{"compound": "(100) monoclinic Sc3In2N5 surface", "space_group": "#12", "system": "9.3 Å thick film", "method": "LDA", "electron affinity χ [eV]": 3.52}
{"compound": "LaSe", "system": "(001)-oriented film, ~9 Å thick, outermost La replaced by Sc", "method": "WC", "electronic DOS in a window of about ±0.2 eV centered on the Fermi energy [states/eV per atom]": 0.667}
{"compound": "trigonal Ti3CN2", "space_group": "#164", "system": "neutral B_i, vs. pure elements, 24 atoms/cell", "method": "r²SCAN", "remark": "doubtful: it includes the strain energy of another functional's geometry", "E_form [eV]": 3.64}
{"compound": "(100) tetragonal CaMnSi surface", "space_group": "#129", "system": "5.9 Å thick film", "method": "PBE", "surface energy γ [J m-2]": 1.19}
{"compound": "(11-20) rhombohedral LuAlO3 surface", "space_group": "#161", "system": "5.2 Å thick film", "method": "PBE", "surface energy γ [J m-2]": 1.21}
{"compound": "(0001) hcp Rh surface", "system": "11.0 Å thick film", "method": "revPBE", "surface energy γ [J m-2]": 1.92}
{"compound": "Ga3PAs2", "space_group": "Imm2", "system": "(100) surface, 5.9 Å film", "method": "PBEsol", "nearest-neighbor distance averaged over all atoms [Å]": 2.380, "film thickness measured between the outermost atomic centers [Å]": 4.481, "shortest nearest-neighbor distance [Å]": 2.324}
{"compound": "(110) B2 CsCl surface", "system": "8.6 Å thick film", "method": "revTPSS", "electron affinity χ [eV]": 0.79}
{"compound": "rhombohedral Bi3Se4", "space_group": "#166", "system": "nanosheet, 1 layer thick", "method": "PBE+D3(BJ)", "cleavage energy [J m-2]": 0.39}
{"compound": "monoclinic Hf3Zr3SiC2N3", "space_group": "#8", "method": "r²SCAN", "calculated bandgap [eV]": 0.00}
{"compound": "tetragonal Sr2CuO2I2", "space_group": "#139", "system": "nanosheet, thickness of 2 layers", "method": "PBE+D3", "vacuum work function [eV]": 5.85}
{"compound": "RbO3I", "space_group": "R3m", "measured": "RbO3I (Pm-3m): volume = 18.47 Å³/atom (diffraction)", "method": "PBEsol", "mean atomic volume [A^3/atom]": 18.0}
{"compound": "monoclinic HfWO5", "space_group": "#6", "method": "PBEsol", "mean atomic volume [A^3/atom]": 12.8}
{"compound": "alpha-cristobalite SiO2", "space_group": "P41212", "system": "Sb substituting for Si, 1 in 8", "method": "LDA", "total spin magnetic moment of the cell [μB]": 1, "highest spin magnetic moment among all atomic sites [μB]": 0.438}
{"compound": "orthorhombic Bi2O2BrCl", "space_group": "#74", "system": "Pb_Bi (site 2 of 2), 1 out of 8", "method": "LDA", "remark": "doubtful: the moment doesn't fit the electron count, so bands are partly filled on this k-mesh", "total spin magnetic moment of the cell [μB]": 0.792, "highest spin magnetic moment among all atomic sites [μB]": 0.139}
{"compound": "Hf4ZrN5", "space_group": "R-3m", "method": "PBEsol", "cell length a [Å]": 3.180, "c-axis lattice parameter [Å]": 39.12}
{"compound": "monoclinic TaV3O8", "space_group": "#12", "method": "PBE", "ρ [g/cm^3]": 6.030, "nearest-neighbor distance averaged over all atoms [Å]": 1.964, "cell length a [Å]": 9.304, "b-axis lattice constant [Å]": 5.863, "c-axis lattice parameter [Å]": 4.662, "β angle of the conventional unit cell [degrees]": 90.34}
{"compound": "HfWN2", "space_group": "P-6m2", "method": "SevenNet-l3i5 (machine-learned potential)", "G_VRH [GPa]": 102.0, "Hill-averaged Young's modulus [GPa]": 280.6, "elastic stiffness c11 [GPa]": 495.5, "elastic stiffness c12 [GPa]": 318.9, "elastic stiffness c13 [GPa]": 285.8, "elastic stiffness c33 [GPa]": 598.6}
{"compound": "monoclinic W4As3Te2I3", "space_group": "#6", "system": "nanosheet, 1 layer thick", "method": "LDA", "electronic DOS in a window of about ±0.2 eV centered on the Fermi energy [states/eV per atom]": 0.434}
{"compound": "ReCoB", "system": "(100) film, about 8 Å thick, with Au for the outermost Co", "method": "PBE", "electronic DOS in a window of about ±0.2 eV centered on the Fermi energy [states/eV per atom]": 0.653}
{"compound": "monoclinic Ga2O3", "system": "N_O (site 3 of 3), 8.33% N-doped", "method": "PBEsol", "cell length a [Å]": 12.33, "b-axis lattice constant [Å]": 3.058, "c-axis lattice parameter [Å]": 5.829, "average distance from the impurity site to the 3 nearest atoms [Å]": 1.930, "atomic volume change ΔΩ/Ω0 [%]": 1.123}
{"compound": "monoclinic Sn7ZnO8", "space_group": "#8", "method": "PBE+D3(BJ)", "me* [m₀]": 0.28}
{"compound": "triclinic In2Ga3Al2As7", "space_group": "#1", "system": "neutral V_As (next to 2 Ga and 2 In), vs. pure elements, 28 atoms/cell", "method": "r²SCAN", "remark": "doubtful: it includes the strain energy of another functional's geometry", "E_form [eV]": 3.03}
{"compound": "tetragonal Ti2CO2", "space_group": "#119", "method": "PBE+D3(BJ)", "mh* (harmonic average over directions) [m₀]": 2.808}
{"compound": "Cd3ZnTe3Se", "space_group": "R3m", "method": "MS2", "remark": "doubtful: it includes the strain energy of another functional's geometry", "enthalpy of formation [eV per atom]": -0.42}
{"compound": "rhombohedral HfZr5N8", "space_group": "#166", "method": "LDA", "remark": "doubtful: it includes the strain energy of another functional's geometry", "enthalpy of formation [eV per atom]": -1.88}
{"compound": "(110) cubic ZrPtGe surface", "space_group": "#216", "system": "8.7 Å thick film", "method": "PET-OMat-S (machine-learned potential)", "surface energy γ [J m-2]": 1.76}
{"compound": "rocksalt InP", "space_group": "#225", "system": "neutral In_P, calculated in a cell of 32 atoms", "method": "PBEsol", "electronic DOS in a window of about ±0.4 eV centered on the Fermi energy [states/eV per atom]": 0.383}
{"compound": "Mg3H2Cl4", "system": "(100)-oriented film, about 7 Å thick, orientation given in the ordered crystal's axes, with iodine in place of the outermost chlorine", "method": "SCAN", "VBM depth below vacuum [eV]": 5.90}
{"compound": "In5PAs4", "space_group": "R3m", "system": "(11-20) surface, 6.5 Å film", "method": "PBE", "electron affinity χ [eV]": 4.38}
{"compound": "trigonal BeMgO2", "space_group": "#156", "method": "LDA", "remark": "doubtful: it includes the strain energy of another functional's geometry", "enthalpy of formation [eV per atom]": -2.82}
{"compound": "InAl4Sb5", "space_group": "P1", "system": "neutral Sb vacancy (site 3 of 5), 30-atom cell, from the pure elements", "method": "SevenNet-l3i5 (machine-learned potential)", "E_form [eV]": 1.79}